BiAl8As7 [F-43m] was studied in r2SCAN meta-GGA, where its aa component of the lattice thermal conductivity tensor at room temperature (BTE with r2SCAN force constants) equals 37.71 W/(m K), its lattice thermal cond. κ_latt ∥ b (T = 300 K, r2SCAN, Boltzmann eq.) equals 37.71 W/(m K), its c-axis lattice thermal conductivity at room temperature from the Boltzmann transport equation with r2SCAN equals 37.71 W/(m K), its Λ50 at room temperature (phonon BTE, r2SCAN) equals 202.3 nm, its isotopically pure average lattice thermal conductivity at room temperature (r2SCAN, BTE) equals 37.71 W/(m K) and its four-phonon scattering rate of heat-carrying phonons normalized to their total rate at room temperature (Boltzmann equation, r2SCAN functional) equals 14.0 %. Within r2SCAN meta-GGA, Ga2Sc4O [Fd-3m] is found to have a magnetic moment of 0.3 Bohr magnetons per atom. Within isotropic Eliashberg theory in r2SCAN, Al2Pd3 [I4/mmm] is found to have a superconducting Tc within the isotropic approximation to Eliashberg theory of 0.0 K. Ac4GeSe3 [R-3m] was studied in r2SCAN meta-GGA, where its shear modulus G equals 32 GPa and its Young's modulus of elasticity equals 82 GPa. Within r2SCAN meta-GGA, wolframite indium niobate is found to have a fraction of the positive contribution to thermal expansion canceled by modes with negative Grüneisen parameters at room temperature (r2SCAN) of 3 %, a fully quasi-harmonic mean linear thermal expansivity at room temperature computed with r2SCAN of 4.5 ×10⁻⁶ K⁻¹ and a mean thermal pressure coefficient over 300–1000 K (r2SCAN) of 3.04 MPa/K. TaTi3C [C2/m] was studied in the bands' velocities (r2SCAN, with PBEsol's spin-orbit correction), where its r2SCAN plasma frequency equals 2.27 eV. Within r2SCAN meta-GGA, the (100) CdRb2O2 surface [Pbcn] is found to have an IP of 2.7 eV. sodium monophosphide (NaP) [P2_12_12_1] was studied in r2SCAN+rVV10, where its atomic volume equals 21 Å3/atom. Experimentally, NaP (P212121) has a volume of 21.60 Å³/atom (diffraction).